WC run on LiNaS2 (space group P3m1) (remark: doubtful: it includes the strain energy of another functional's geometry) finished: enthalpy of formation = -0.96 eV atom⁻¹
PET-OMat-S (machine-learned potential) run on As3In5P2 (space group R3m) finished: atomic volume = 28.3 Å³ per atom
SevenNet-0+D3(BJ) (machine-learned potential) run on S3SeW2 (space group P-3m1), +2.4% biaxial strain in the (0001) plane, other dimensions held (remark: without LO-TO splitting) finished: highest Γ-point phonon frequency = 391 cm⁻¹
PBEsol0 run on Pb2ZrTiO6 (space group P4/mmm), started as Cmmm (remark: doubtful: the step to a band edge, which was taken from another method's bands, may not hold here) finished: theoretical bandgap = 4.17 eV
DFT-PBE run on Ni2Pd (space group Immm) finished: magnetic moment per atom = 0.60 μB/atom
DFT-PBEsol run on HgTe4Zn3 (space group P3m1) finished: electron effective mass = 0.05 m_0
DFT-HSE06 run on AsGa2P (space group Cm) finished: theoretical min. direct gap = 1.658 eV; vs measured: GaP0.5As0.5 (alloy, F-43m): smallest direct gap = 2.04 eV (polycrystal, 1e+17 carriers per cm³, 300 K, electroreflectance)
r2SCAN+rVV10 run on CsCl-type MnHg (space group Pm-3m) finished: D(E) averaged from about 0.4 eV below to about 0.4 eV above E_F = 0.458 states/eV per atom, highest spin moment of any atom = 4.154 Bohr magnetons; vs measured: ordered moment = 3.7 μB (powder, for Mn, neutron diffraction)
DFT-HSE06 run on ClFPb (space group P63/mmc), -0.5% uniaxial strain along [0001] finished: theoretical bandgap = 4.54 eV; vs measured: unstrained ClFPb (P4/nmm): band gap = 5.2 eV (single crystal, reflection spectroscopy)
DFT-PBEsol run on HfTe2, sheet finished: average nearest-neighbor distance ⟨d_NN⟩ = 2.861 Å, vertical distance between the top and bottom atoms = 3.566 Å, a = 3.876 Å, average distance from the Hf site to its 6 nearest neighbors = 2.861 Å
DFT-PBEsol run on iron palladium (FePd) (space group R-3m) finished: magnetic moment per atom = 1.58 μB/atom; vs measured: Fe0.5Pd0.5 (alloy, Fm-3m): saturation moment per atom = 1.586 μB
GFN1-xTB (tight binding) run on Mo4S3Se5 (space group Cm), +0.5% uniaxial strain along [010] (remark: doubtful) finished: electron effective mass = 0.92 m_0